Within r2SCAN, orthorhombic TlPbF6 (space group No. 38) is found to have a volume of 12.4 Å^3/atom.

orthorhombic Cu2ZnAl2Se5 (space group No. 21) was studied in r2SCAN, where its formation enthalpy equals -0.76 eV per atom.

PdICl (space group P21/c) was studied in r²SCAN+rVV10, where its computed electronic band gap equals 0.74 eV.

Within r2SCAN, tetragonal SrPd2Ga2 (space group No. 139) is found to have a volume of 20.2 Å^3/atom.

vacancy-ordered double perovskite Rb2TiCl6 (space group No. 225) was studied in HSEsol, where its computed electronic band gap equals 3.52 eV.

Within r2SCAN, MgCd(SeO3)2 (space group P21/c) is found to have a ρ_calc of 5.21 g/cm³, a formation energy with respect to competing phases of 21 meV atom⁻¹ and a cohesive energy (E_coh) of 3.93 eV per atom.

Within r²SCAN+U, rhombohedral GaAl2CrO6 (space group No. 146) is found to have a computed electronic band gap of 3.94 eV.

Within r2SCAN, rhombohedral Ba2FeTiO6 (space group No. 166) is found to have a formation enthalpy of -2.83 eV per atom.

Sr2LaF7 (space group P3m1) was studied in HSE06, where its total magnetic moment per atom equals 0.00 μB/atom.

Within r²SCAN+rVV10, trigonal VMoSeS3 (space group No. 156) is found to have a computed electronic band gap of 0.00 eV.

orthorhombic NaO3 (space group No. 44) was studied in r2SCAN, where its shear elastic modulus equals 12 GPa and its elastic modulus (E) equals 33 GPa.

tetragonal MnTi2O4 (space group No. 88) was studied in r²SCAN+U (remark: the magnetic order is undecided), where its maximum local magnetic moment equals 4.06 μ_B, its J_s equals 0.43 T and its energetic preference for ferromagnetism over the lowest-lying alternative ordering equals -20 meV per magnetic atom.

Within r2SCAN, rhombohedral Ni2Cu3Zn2 (space group No. 166) is found to have a formation enthalpy of -0.07 eV per atom.

Within HSE06, trigonal CaMg2Bi2 (space group No. 164) is found to have a computed smallest direct gap of 1.09 eV.

monoclinic Cs2CoO3 (space group No. 12) was studied in r²SCAN+rVV10, where its formation enthalpy equals -1.50 eV per atom.

Within r2SCAN, monoclinic Cu2GeS3 is found to have a total magnetic moment per atom of 0.00 μB/atom.

rhombohedral CaGa2As2 (space group No. 166) was studied in HSEsol, where its computed electronic band gap equals 0.36 eV.

PbNiF6 (space group R-3) was studied in r²SCAN+U, where its volume equals 13.4 Å^3/atom. In experiments on it, the volume is 13.71 Å³/atom (diffraction).

Within r2SCAN, tetragonal SrPbRu2O6 (space group No. 139) is found to have a ρ_calc of 8.02 g/cm³, a formation energy with respect to competing phases of 62 meV atom⁻¹, a cohesive energy (E_coh) of 5.00 eV per atom and a DOS at the Fermi level of 0.22 per eV per atom.

Within r²SCAN+rVV10, tetragonal VN4Br2 (space group No. 139) is found to have a maximum local magnetic moment of 1.77 μ_B, a J_s of 0.00 T and an energetic preference for ferromagnetism over the lowest-lying alternative ordering of -22 meV per magnetic atom.

CsCo2H4 (space group F-43m) was studied in r2SCAN, where its formation enthalpy equals 0.19 eV per atom.

hexagonal SrRu3B2 (space group No. 191) (without spin polarization) was studied in r2SCAN, where its formation enthalpy equals -0.19 eV per atom.

Ni2VO4 (space group Fd-3m) was studied in r2SCAN, where its maximum local magnetic moment equals 1.56 μ_B, its J_s equals 0.50 T and its spin polarization ratio at the Fermi energy (absolute value) equals 100 %.

Within r²SCAN+rVV10, cubic Cs2AgRhCl6 (space group No. 225) is found to have a smallest principal value of the conduction-band effective mass tensor of 0.47 m0, a largest principal value of the conduction-band effective mass tensor of 0.47 m0, a DOS effective mass of electrons m_de of 0.98 m0, a vertical energy gap from the conduction band edge to the next band up of 1.87 eV, a smallest vertical gap to the next band up among states near the conduction band edge of 1.66 eV and an energy of the lowest opposite-spin conduction state above the conduction band minimum of 0.00 eV.

cubic CuBeP (space group No. 216) was studied in HSEsol, where its computed electronic band gap equals 1.37 eV.

Within r2SCAN, orthorhombic KCuTiSe3 (space group No. 63) is found to have a volume of 22.8 Å^3/atom.

InBr (space group P4mm) was studied in HSE06, where its computed electronic band gap equals 1.76 eV. In the lab, InBr (Cmcm) shows a band gap of 2.13 eV (single crystal, 2 K, wavelength-modulated absorption).

Within rev-vdW-DF2, trigonal CdInS2Cl (space group No. 156) is found to have an exfoliation energy (E_exf) of 18.5 meV/Å^2 and a depth of the freestanding layer's conduction band minimum below the vacuum level of 5.51 eV.

ZrMn6Pb2Sn2P2 (space group P6/mmm) was studied in r2SCAN, where its ρ_calc equals 7.54 g/cm³, its formation energy with respect to competing phases equals 328 meV atom⁻¹, its cohesive energy (E_coh) equals 3.47 eV per atom and its DOS at the Fermi level equals 0.61 per eV per atom.

monoclinic TlBiS2 (space group No. 15) was studied in r²SCAN+rVV10, where its computed smallest direct gap equals 1.15 eV. In experiments on TlBiS2 (R-3m), the band gap is 0.4 eV.

L10 NiAu was studied in PBEsol, where its total magnetic moment per atom equals 0.17 μB/atom.

Within r²SCAN+D4, monoclinic LaBi3O4Te2 (space group No. 12) is found to have a formation enthalpy of -1.58 eV per atom.